{"formula": "PdAu2Si2Se6", "sg": "Pbam", "xc": "r2SCAN+rVV10", "bulk modulus K [GPa]": 24}
{"formula": "tetragonal Al11CoGa2Sc", "sg": "P4mm", "xc": "PBEsol", "bulk modulus K [GPa]": 90}
{"formula": "cubic Li2PPt3", "sg": "P4_132", "xc": "r²SCAN", "bulk modulus K [GPa]": 151}
{"formula": "orthorhombic O4SiV2", "sg": "Pnma", "xc": "r2SCAN+U", "bulk modulus K [GPa]": 143}
{"formula": "HfTiN2", "sg": "P4/mmm", "xc": "r²SCAN", "bulk modulus K [GPa]": 283}
{"formula": "rhombohedral Al4Si", "sg": "R-3m", "xc": "r²SCAN", "bulk modulus K [GPa]": 92}
{"formula": "tetradymite-type Sb2Te2Se", "sg": "R-3m", "xc": "r2SCAN+rVV10", "bulk modulus K [GPa]": 31, "measured": "bulk modulus 44 GPa (powder, high-pressure X-ray diffraction)"}
{"formula": "rhombohedral Cu37Ga9Si6", "sg": "R3m", "xc": "r²SCAN", "bulk modulus K [GPa]": 149}
{"formula": "cubic Co8Mn3ScSi4", "sg": "Pm-3m", "xc": "r²SCAN", "bulk modulus K [GPa]": 220}
{"formula": "K3SbSeS3", "sg": "R3c", "xc": "r2SCAN+rVV10", "bulk modulus K [GPa]": 19}
{"formula": "tetragonal Co2Fe3NiSi2", "sg": "P-4m2", "xc": "r²SCAN", "bulk modulus K [GPa]": 210}
{"formula": "monoclinic HfS3Sn", "sg": "P2_1/c", "xc": "r²SCAN", "bulk modulus K [GPa]": 37}
{"formula": "monoclinic CrCuP2S6", "sg": "P2_1/c", "xc": "r2SCAN+rVV10", "bulk modulus K [GPa]": 38}
{"formula": "cubic AlBe4Ru", "sg": "F-43m", "xc": "PBEsol", "bulk modulus K [GPa]": 175}
{"formula": "orthorhombic LiMg2PSb", "sg": "Cmcm", "xc": "LDA", "bulk modulus K [GPa]": 50}
{"formula": "monoclinic P9V5", "sg": "Cm", "xc": "r²SCAN", "bulk modulus K [GPa]": 161}